Simulation summary

cadmium chloride (#166); BEEF-vdW (remark: without LO-TO splitting); highest optical phonon frequency at Γ: 211 1/cm
intermetallic Ce3Pd3Bi4 (#220); DFT-LDA; P-wave velocity: 3.69 km s⁻¹; transverse elastic wave velocity: 1.94 km s⁻¹; Debye temperature: 225 K
Mn3Ta2O8 (I41/a); optB86b-vdW; average volume per atom: 12 Å³/atom; vs measured: volume = 11.81 Å³/atom (100 K, diffraction)
CaCuP2O7 (#14), on the r2SCAN structure; HSE (remark: on the structure from r²SCAN); electronic contribution to the dielectric constant: 2.83
rocksalt calcium selenide (#225); LAK; B0: 53 GPa; vs measured: bulk modulus = 49 GPa (rock-salt)
m-zirconia; rev-vdW-DF2; shear modulus (isotropic average): 88.3 GPa; polycrystalline Young's modulus E: 225 GPa; ν_iso: 0.277; elastic stiffness constant C11: 292 GPa; elastic stiffness constant C12: 163 GPa; elastic stiffness constant C13: 75.8 GPa; vs measured: shear modulus = 97 GPa (baddeleyite), Young's modulus = 240 GPa (monoclinic, ceramic), Poisson's ratio = 0.3 (monoclinic, ceramic)
BaSO4 (Pnma); r²SCAN; length of lattice vector a: 8.907 Å; lattice constant b: 5.452 Å; vs measured: a = 8.886, b = 5.455, c = 7.16 Å (single crystal, 300 K, single-crystal X-ray diffraction, on the paper's own axes)
Heusler alloy Ru2TiGe; optB88-vdW; calculated band gap: 0.0 eV